When Zn₃SO₂ (space group Cmc2₁) is calculated with PBE, the effective mass of electrons is 0.15 m_e. We ran PBEsol on In₂GaAlS₆ (space group P6̄m2) (under 2 GPa pressure) and found that its calculated Eg is 0.5 eV. When ordered ZnS₀.₅Se₀.₅ (space group P3m1) (under uniaxial strain of +0.5% in the [0001] direction) is calculated with PBEsol, the cell length a is 3.881 Å, the lattice constant c is 19.19 Å, the D_calc is 4.814 g/cc, the average nearest-neighbor distance is 2.366 Å, the smallest first-neighbour distance of sulfur is 2.321 Å and the longest S–neighbour distance in the first coordination sphere is 2.359 Å. When cubic perovskite LiWO₃ (space group Pm3̄m) is calculated with PBEsol (remark: doubtful), the mean density of states in a window of roughly ±0.2 eV centred on EF is 0.195 states/eV per atom. We ran r2SCAN+D3(BJ) on ordered SnS₀.₆Se₁.₄ (space group P3m1) and found that its mh* (harmonic average over directions) is 0.580 m_e. When TaVO4 (space group P21/c) is calculated with PBEsol, the D_calc is 7.511 g/cc, the average nearest-neighbor distance is 1.982 Å, the cell length a is 5.541 Å, the unit cell dimension b is 4.703 Å, the lattice constant c is 5.557 Å and the angle between the a and c axes of the conventional cell is 115.4 deg. We ran PBE0@PBE on GaInO₃ (space group Cm) and found that its calculated Eg is 3.4 eV. In the lab, GaInO3 (β-Ga2O3 type, C2/m) shows a band gap of 3.3 eV (approximate). When In2Si2O7 (space group C2/m) is calculated with PBE, the calculated Eg is 2.7 eV. We ran LDA on Ba2InSbSe5 (space group Cmc21) (+1.5% biaxial strain in the (001) plane) and found that its effective mass of electrons is 0.18 m_e. We ran MACE-MPA-0 (machine-learned potential) on EuMg₂Bi₂ (space group P3̄m1) (under biaxial strain of +2.4% in the (0001) plane) and found that its energy relative to the unstrained structure is 7.238 meV atom⁻¹ and its ⟨σ∥⟩ (tension positive) is 1.464 GPa. We ran PBEsol on TaSi₄C₃Ge₂ (space group P3m1) and found that its mean density of states in a window of roughly ±0.2 eV centred on EF is 0.306 states/eV per atom. We ran PBE+U on V₇MnO₁₂F₄ (space group Amm2) and found that its formation energy is -2.6 eV per atom. We ran PBE on HfZrGeSnO₈ (space group I4̄) and found that its formation energy is -2.5 eV per atom. When K₂ZrWO₆ (space group P4/mmm) (+4.5% shear deformation between [110] and [001]) is calculated with PBEsol, the mean density of states in a window of roughly ±0.2 eV centred on EF is 0.097 states/eV per atom, the energy relative to the unstrained structure is 6.328 meV atom⁻¹ and the shear stress σs is 3.408 GPa. We ran GFN1-xTB (tight binding) on Ga₇As₆Sb (space group I4̄m2) and found that its bulk modulus B0 is 56 GPa. When AlTaO₄ (space group Cmmm) is calculated with optB88-vdW, the average volume per atom is 11 A^3/atom. Experiment gives AlTaO4 (C2/m) a volume of 11.73 Å³/atom (diffraction).